Simulation summary

We ran DFT (r2SCAN) on spinel cadmium selenochromite (+2% strain applied along the [111] axis) and found that its max. atomic spin moment ms is 3.197 μ_B. When ScGaO3 [R-3] (on the lattice of InGaO3) is calculated with DFT-PBE, the mean nearest-neighbour (NN) spacing is 2.023 angstrom and the avg. NN distance at the Sc site (6 neighbors) is 2.169 angstrom. When orthorhombic GeSi₃O₈ [Immm] is calculated with rigid-ion Morse (force field), the energy difference ΔE with respect to the Cmmm ordered configuration is -0.193 meV per atom. We ran CHGNet 0.3.0 (machine-learned potential) on orthorhombic K₄HfCO₆ [Imm2] and found that its frequency of the lowest Γ-point optical mode (negative values denote imaginary frequencies) is 48.82 cm^-1. When rhombohedral NbSiC₂ [R3m] is calculated with PET-OMat-S (machine-learned potential), the volume per atom is 12.5 Å^3/atom. When tetragonal PbZnZr₂O₆ [P4/mmm] is calculated with MACE-MPA-0 (machine-learned potential) (remark: without LO-TO splitting), the highest optical phonon frequency at Γ is 786 cm^-1. We ran MS2 on a 2D form of ZnSc₂S₄ (remark: doubtful) and found that its density of states N(E) averaged over approximately EF ± 0.2 eV is 0.251 states/eV per atom. We ran DFT (r2SCAN) on orthorhombic WCrO₆ [Pmm2] (remark: doubtful: it includes the strain energy of another functional's geometry) and found that its E_form is -1.78 eV per atom. We ran DFT-PBEsol on orthorhombic SnSi₇ [Amm2] and found that its volume per atom is 21.6 Å^3/atom. When orthorhombic AlB₅As₆ [Amm2] is calculated with PET-OMat-S+D3(BJ) (machine-learned potential), the frequency of the lowest Γ-point optical mode (negative values denote imaginary frequencies) is -150.9 cm^-1. We ran DFT-PBE on SrCoSeO2 [P4/mmm] and found that its total magnetic moment per atom is 0.00 μ_B/atom. When hexagonal Ni2In [P63/mmc] (at 4 GPa) is calculated with PET-OMAD-S (machine-learned potential), the volume per atom is 13.1 Å^3/atom. Experimentally, Ni2In (P63/mmc) at ambient pressure has a volume of 13.56 Å³/atom (diffraction). When monoclinic Ba₂LaAg₅O₆ [C2/m] is calculated with MACE-MPA-0 (machine-learned potential) (remark: without LO-TO splitting), the highest optical phonon frequency at Γ is 490 cm^-1. When monoclinic Sn₂Ge₂SSe₃ [Pm] (under an applied pressure of 2 GPa) is calculated with PBE0@PBE, the calculated minimum direct band gap is 1.729 eV. When hexagonal PbSnP₂ [P6̄m2] is calculated with rSCAN (remark: doubtful: it includes the strain energy of another functional's geometry), the E_form is 0.15 eV per atom. When trigonal ScCu₂GaO₄ [P312] is calculated with MACE-MPA-0 (machine-learned potential), the arithmetic mean of the Voigt and Reuss shear moduli is 47.17 GPa, the E_VRH is 126.4 GPa, the highest Γ-point phonon frequency of the simulation cell is 702.2 cm^-1, the energy difference ΔE with respect to the P3̄m1 ordered configuration is 6.910 meV per atom, the isotropic Poisson ratio (VRH) is 0.340 and the speed of sound (longitudinal, polycrystalline) is 6.145 km/s. We ran PBE+D3(BJ) on 1T'-tantalum(IV) telluride ((001)-plane biaxial strain: +0.8%) and found that its density of states N(E) averaged over approximately EF ± 0.2 eV is 0.379 states/eV per atom, its ΔE vs. the undeformed cell is 1.206 meV per atom and its mean in-plane stress σ∥ (positive = tensile) is 0.935 GPa. When trigonal Al₂AsBi [P3m1] is calculated with DFT (LDA), the arithmetic mean of the Voigt and Reuss shear moduli is 27.25 GPa, the E_VRH is 70.41 GPa, the c11 is 95.05 GPa, the c12 is 42.46 GPa, the c13 is 29.00 GPa and the c33 is 116.4 GPa. We ran LAK on monoclinic Hf₃Zr₂C₄N [Cm] ((100)-plane biaxial strain: -3%) and found that its density of states N(E) averaged over approximately EF ± 0.2 eV is 0.137 states/eV per atom. When cubic CeOTe [F4̄3m] is calculated with AM05, the direction-averaged hole mass mh (harmonic mean) is 1.196 m_e. When SiSn [F-43m] is calculated with DFT-PBEsol (remark: without LO-TO splitting), the highest optical phonon frequency at Γ is 343 cm^-1. We ran PET-OMat-S (machine-learned potential) on monoclinic Hf₄Ir₇Co [C2/m] and found that its arithmetic mean of the Voigt and Reuss shear moduli is 91.86 GPa and its E_VRH is 244.4 GPa. When RuCu3 [R-3m] is calculated with PET-OMat-S (machine-learned potential), the bulk modulus K is 169 GPa. We ran DFT (LDA) on hexagonal Zr₂NCl [P6̄m2] and found that its density of states N(E) averaged over approximately EF ± 0.2 eV is 0.370 states/eV per atom and its mean magnitude of the group velocity on the Fermi surface is 3.958 10⁵ m/s. When Cr3Si-type Ta₃Si is calculated with DFT-PBE, the density of states N(E) averaged over approximately EF ± 0.2 eV is 1.104 states/eV per atom. When rhombohedral Mn₅CuSe₆ [R3̄] is calculated with MACE-MPA-0 (machine-learned potential) (remark: not the ground state), the arithmetic mean of the Voigt and Reuss shear moduli is 19.29 GPa, the E_VRH is 51.95 GPa, the c11 is 84.79 GPa, the c12 is 47.68 GPa, the c13 is 37.00 GPa and the c33 is 94.31 GPa. We ran DFT-PBE on rhombohedral WNbC₂ [R3̄m] (in the TaNbC₂ lattice) and found that its calculated bandgap is 0.00 eV. When tetragonal Al₃NAs₂ [I4̄m2] is calculated with DFT (r2SCAN), the frequency of the lowest Γ-point optical mode (negative values denote imaginary frequencies) is 93.41 cm^-1. When hexagonal Nb₄ZrC₂N₃ [P6̄m2] is calculated with PET-OMat-S (machine-learned potential), the bulk modulus K is 266 GPa. We ran HSE06@PBE on rhombohedral Ba₂HgAl₂O₆ [R3̄m] and found that its calculated minimum direct band gap is 2.534 eV. When rhombohedral Ag₂CoO₂ [R3̄m] is calculated with DFT-PBE, the crystal density is 8.316 g/cm^3, the mean nearest-neighbour (NN) spacing is 2.236 angstrom, the a is 2.876 angstrom, the c-axis length is 25.64 angstrom and the avg. NN distance at the Co site (6 neighbors) is 1.923 angstrom. When tetragonal Mg₄PbP₂Bi₂ [P4/mmm] is calculated with DFT (r2SCAN), the E_form is -0.26 eV per atom.